Calculated properties

Calculations on W2InScN6 (space group Pm, #6) (-2% biaxial strain in the (100) plane) with HSEsol yield a V/N of 13.6 Å³ per atom.
With SevenNet-l3i5 (machine-learned potential), we obtain for Pb5Sn3Rh4 (space group P-43m, #215) (+2.4% uniaxial strain along [110], other dimensions held) a lowest zone-center optical phonon frequency (negative if imaginary) of 27.03 cm⁻¹.
In experiments on TaKO3 (Pm-3m), the volume is 12.69 Å³/atom (298 K, diffraction). Calculations on cubic TaKO3 with PET-OMAD-S (machine-learned potential) yield a V/N of 12.7 Å³ per atom.
Calculations on Ga2Li2SeSTe2 (space group P1, #1) with r²SCAN yield a ΔEf of -0.92 eV per atom.
With GGA-PBEsol, we obtain for Pb4MgSe5 (space group Immm, #71) a density ρ of 7.697 g/cm3, an average distance from each atom to its closest neighbor of 2.922 Å, a lattice parameter a of 4.200 Å, a unit-cell parameter b of 6.036 Å, a length of lattice vector c of 21.24 Å and a mean Se–neighbor distance (6 nearest neighbors) of 3.001 Å.
With r²SCAN, we obtain for MgSeO4 (space group I-4, #82) a me* of 0.67 mₑ.
Calculations on NiHf6Ge2 (space group P-62m, #189) (+1% uniaxial strain along [0001]) with LDA (VWN) yield a DOS near EF (about ±0.2 eV) of 1.016 states/eV per atom.
With HSE06+D3(BJ), we obtain for AuAgBr2Cl2 (space group P-1, #2) (-1.5% biaxial strain in the (001) plane) a calculated Eg^dir of 1.404 eV.
Calculations on CuAuSc (space group P4/mmm, #123) with r²SCAN yield a lattice parameter a of 3.413 Å, a length of lattice vector c of 8.557 Å, a density ρ of 10.18 g/cm3, an average distance from each atom to its closest neighbor of 2.765 Å and a mean Cu–neighbor distance (10 nearest neighbors) of 2.790 Å.
With LAK, we obtain for Cr2WNb (space group Fm-3m, #225) (on the lattice of VWCr2) a DOS near EF (about ±0.2 eV) of 0.409 states/eV per atom, a Fermi velocity averaged over the Fermi surface of 6.289 10⁵ m/s, a spin polarization near the Fermi level of -39.21 % and a maximum atom-resolved spin moment of 0.856 μB.
Calculations on YCu4Si2 (space group I4/mmm) with PET-OMat-S (machine-learned potential) yield a V/N of 14.2 Å³ per atom.
With HSE, we obtain for NiRhW6 (space group Pm-3, #200) (remark: without LO-TO splitting) a top zone-centre optical mode of 259 cm⁻¹.
Calculations on CsLiCdTeSe (space group C2221) with r²SCAN yield a hole effective mass (harmonic mean over directions) of 0.722 mₑ, a maximum zone-centre vibrational frequency of the computational cell of 310.0 cm⁻¹ and a mixing enthalpy with respect to I-4m2 CsLiCdTe2 and I-4m2 CsLiCdSe2 of 9.349 meV per atom.
Calculations on Pd3Ca2Si (space group R-3m, #166) (+2% biaxial strain in the (11-20) plane, other dimensions held) with r²SCAN (remark: without LO-TO splitting) yield a top zone-centre optical mode of 236 cm⁻¹.
With r²SCAN, we obtain for ZnHg6S2Se5 (space group R3m, #160) a V/N of 27.5 Å³ per atom.
With r2SCAN+SOC, we obtain for Mg2Sc2Cu3Zn (space group P-4m2) a calculated band gap Eg of 0.00 eV.